* triclinic Li2VTe2O9 [P-1, #2]: r²SCAN+U (remark: the magnetic order is undecided) highest magnetic moment on any atom 0.75 Bohr magnetons, saturation magnetisation μ_0M_s 0.07 T, energy of the lowest non-ferromagnetic order relative to the ferromagnetic state -0.2 meV per magnetic atom
* tetragonal TeO2 [P42/mbc, #135]: DFT-HSE06 heat of formation -0.89 eV per atom [expt.: TeO2 (P41212): formation enthalpy = -1.12 eV/atom (298 K)]
* WSe3Br6 [P-1]: r²SCAN+rVV10 average volume per atom 30.1 Å³/atom
* cubic AgTiO3 [Im-3, #204]: DFT-r2SCAN average volume per atom 10.8 Å³/atom
* NiZr2S4 [C2/m]: DFT-r2SCAN heat of formation -1.48 eV per atom
* tetragonal K2LaS4Cl [I-42d, #122]: DFT-HSE06 calculated minimum direct energy gap 3.61 eV
* UBC [Pnma]: DFT-r2SCAN highest magnetic moment on any atom 1.14 Bohr magnetons, saturation magnetisation μ_0M_s 0.00 T, magnitude of the spin polarization at the Fermi level 0.0 %, energy of the lowest non-ferromagnetic order relative to the ferromagnetic state -34 meV per magnetic atom
* cubic Laves phase NbBe2: DFT-r2SCAN crystallographic density Dx 5.29 g/cm3, ΔE vs. competing phases 20 meV per atom, E_coh 4.89 eV per atom, N(EF) 0.46 per eV per atom [expt.: density = 5.279 g/cm³ (X-ray density)]
* orthorhombic Ce2RhPt4Si3 [Ibam, #72]: DFT-r2SCAN highest magnetic moment on any atom 0.87 Bohr magnetons, saturation magnetisation μ_0M_s 0.00 T, magnitude of the spin polarization at the Fermi level 0.0 %, energy of the lowest non-ferromagnetic order relative to the ferromagnetic state -5 meV per magnetic atom
* hexagonal NaCu5S3 [P6322, #182]: r²SCAN+rVV10 net spin moment 0.00 Bohr magnetons per atom
* hexagonal SrFeP [P63/mmc, #194]: DFT-r2SCAN heat of formation -0.62 eV per atom
* hexagonal YTiB4 [P6/mmm, #191], compare: mixture: LDA against the same mixture LDA decomposition energy (compound minus competing-phase mixture) 18 meV per atom
* monoclinic Y2CdO2Br4 [P21/m, #11]: DFT-r2SCAN net spin moment 0.00 Bohr magnetons per atom
* tetragonal LiNbNi2As2 [I-42d, #122], NSP calculation: DFT-r2SCAN average volume per atom 14.9 Å³/atom
* Ba2PbWO6 [R-3]: HSEsol heat of formation -2.40 eV per atom
* UZr2TaC4 [R3m]: DFT-r2SCAN average volume per atom 13.1 Å³/atom
* orthorhombic CaP2N4 [Ama2, #40]: DFT-r2SCAN calculated bandgap energy 4.94 eV
* chalcopyrite CuAlSe2: HSEsol calculated bandgap energy 2.29 eV [expt.: band gap = 2.7 eV (chalcopyrite, direct)]
* orthorhombic Li3V2O5 [Fddd, #70]: r²SCAN+U highest magnetic moment on any atom 1.44 Bohr magnetons, saturation magnetisation μ_0M_s 0.00 T, energy of the lowest non-ferromagnetic order relative to the ferromagnetic state -9 meV per magnetic atom
* Cs2GeAs2 [Ibam]: r²SCAN+rVV10 crystallographic density Dx 4.48 g/cm3, E_coh 2.91 eV per atom
* TbNi2Si2 [I4/mmm]: DFT-PBE average volume per atom 15.1 Å³/atom [expt.: volume = 14.90 Å³/atom (diffraction)]
* hexagonal FeF3 [P6/mmm, #191]: r²SCAN linear response Curie-Weiss temperature from linear response -683 K [expt.: Curie-Weiss temperature = -600 K (hexagonal tungsten bronze, approximate)]
* tetragonal FeGaN2 [I-42d, #122], double counting: following, kelvin: 600: PBEsol+DMFT at 600 K, paramagnetic charge gap of the paramagnetic DMFT solution 2.4 eV, largest long-lived local moment along one axis in paramagnetic DMFT 4.5 Bohr magnetons, largest single-axis instantaneous local moment from dynamical mean-field theory 4.53 Bohr magnetons
* vacancy-ordered double perovskite Rb2PtI6: DFT-HSE06 calculated minimum direct energy gap 1.05 eV [expt.: optical gap = 1.33 eV (powder)]